Within r²SCAN+SOC, rocksalt AlN is found to have a calculated lowest direct band-gap energy E_dir of 6.615 eV. Experimentally, AlN (F-43m) has a smallest direct gap of 5.93 eV (film, spectroscopic ellipsometry).
A two-dimensional structure of VReS4 (uniaxial strain of +1.5% parallel to the shortest primitive vector) was studied in HSE06 hybrid DFT, where its calculated band-gap energy equals 1.57 eV.